Mg2SSe (R-3m) was studied in DFT (PBEsol), where its calculated density equals 3.527 g cm⁻³, its average nearest-neighbor distance ⟨d_NN⟩ equals 2.641 Å, its lattice parameter a equals 3.759 Å, its cell length c equals 18.42 Å and its ⟨d⟩ from the Mg site to its 6 NNs equals 2.659 Å. Within DFT (PBE), Rb2MnTe2 (Ibam) is found to have a highest spin magnetic moment among all atomic sites of 4.222 μ_B. Measurements on ZnCr2O4 (I41/amd) find a = 5.889, c = 8.317 Å (6.9 K, synchrotron X-ray powder diffraction). Measurements on ZnCr2O4 (cubic spinel, Fd-3m) find a density of 5.3 g/cm³ (specific gravity). ZnCr2O4 (I41/amd) was studied in DFT (PBEsol), where its calculated density equals 5.469 g cm⁻³, its average nearest-neighbor distance ⟨d_NN⟩ equals 1.961 Å, its lattice parameter a equals 5.895 Å, its cell length c equals 8.156 Å and its ⟨d⟩ from the Cr site to its 6 NNs equals 1.981 Å. Ag5InSn2 (Pmm2) was studied in PET-OMAD-S (machine-learned potential), where its lowest ω_opt(Γ) (< 0 if imaginary) equals 40.47 cm-1. Within DFT (PBEsol), CsCl-type AgLa (Pm-3m) (+1% biaxial strain in the (001) plane) is found to have a density of states within about 0.2 eV of the Fermi energy of 1.073 states/eV per atom and a mean magnitude of the group velocity on the Fermi surface of 4.468 10⁵ m/s. Within HSE06@PBE, monoclinic Ag2CO3 (biaxially strained by +4.5% in the (100) plane) is found to have a calculated direct gap E_g,dir of 2.473 eV. Sr2TiMnO6 (P4/mmm) was studied in DFT (PBE) (remark: not the ground state), where its total magnetic moment per atom equals 0.30 μB per atom. Within MACE-MPA-0 (machine-learned potential), KScNb2O6 (P4/mmm) is found to have a c11 of 327.9 GPa, a c12 of 106.6 GPa, a c13 of 94.67 GPa, a c33 of 376.0 GPa and a c44 of -164.2 GPa. Within DFT (PBEsol), In6MoO12 (R-3) is found to have a calculated density of 6.934 g cm⁻³, an average nearest-neighbor distance ⟨d_NN⟩ of 2.020 Å, a lattice parameter a of 9.514 Å, a cell length c of 8.953 Å and a ⟨d⟩ from the Mo site to its 6 NNs of 1.924 Å. Ni3Al4 (C2/m) (+1% uniaxial strain along [010]) was studied in MEAM (force field) (remark: doubtful: it relaxed to a cell whose proportions differ from the given one's by over 8%), where its energy difference ΔE with respect to the unstrained lattice equals 0.528 meV per atom and its σ_uniaxial (tensile > 0) equals 1.216 GPa. Ga5AlN6 (R3) (+0.5% uniaxial strain along [0001]) was studied in HSE06@PBE, where its calculated direct gap E_g,dir equals 3.516 eV. Within TPSS, ZrTa4W3C8 (R3m) (biaxially strained by -2.4% in the (0001) plane) (remark: doubtful) is found to have an energy difference ΔE with respect to the unstrained lattice of 21.25 meV per atom. PSbO4 (Cmmm) was studied in SevenNet-0 (machine-learned potential), where its lowest ω_opt(Γ) (< 0 if imaginary) equals -375.3 cm-1. Ti3Pt2CuAl6 (Imm2) was studied in DFT-LDA, where its calculated energy band gap equals 0.00 eV. In2Al4N5P (P3m1) (biaxially strained by +0.5% in the (0001) plane) was studied in DFT (PBEsol), where its mean atomic volume equals 13.5 Å3/atom. Within SCAN, LaZn3Si2 (P6/mmm) (P6/mmm starting geometry) (remark: doubtful: it includes the strain energy of another functional's geometry) is found to have a ΔH_f of -0.17 eV atom⁻¹. In2NAs (R3m) (-1% biaxial strain in the (0001) plane) was studied in PET-OMat-S (machine-learned potential), where its lowest ω_opt(Γ) (< 0 if imaginary) equals 53.24 cm-1. Within DFT (PBEsol), InCl (Cmcm) (+2.4% uniaxial strain along [010], other dimensions held) (remark: doubtful) is found to have an orientationally averaged electronic relative permittivity ε_r,∞ of 6.936 and an orientationally averaged refractive index in the long-wavelength limit of 2.634. Li2CuAs (Fm-3m) was studied in PET-MAD-S 1.6 (machine-learned potential), where its lowest ω_opt(Γ) (< 0 if imaginary) equals -56.08 cm-1. HfZrGe2O8 (I-4) ((001) in-plane biaxial strain of -2.25%, no out-of-plane cell relaxation) was studied in DFT (PBE), where its average nearest-neighbor distance ⟨d_NN⟩ equals 1.837 Å, its smallest first-neighbour distance of oxygen equals 1.782 Å and its longest O–neighbour distance in the first coordination sphere equals 1.784 Å. Measurements on Ge0.8Si0.2 (hexagonal (lonsdaleite, 2H) random alloy, P63/mmc) find a band gap of 0.57 eV (nanostructure, 4 K, photoluminescence). ordered Ge0.8Si0.2 (C2/m) was studied in HSE06@PBE, where its calculated direct gap E_g,dir equals 0.843 eV. ordered Sb2Te0.5Se0.5 (P-3m1) ([0001] axis strained uniaxially by +1.5%) was studied in DFT (PBEsol), where its energy difference ΔE with respect to the unstrained lattice equals 0.550 meV per atom and its σ_uniaxial (tensile > 0) equals 0.547 GPa. Within rSCAN, BaAl2ZrO6 (P4/mmm) is found to have a calculated energy band gap of 2.10 eV. Within rev-vdW-DF2, FeCl2 (C2/m) (biaxially strained by -3% in the (001) plane) (remark: not the ground state) is found to have a longest Cl–neighbour distance in the first coordination sphere of 2.432 Å and a lattice strain perpendicular to the (001) planes of 2.051 %.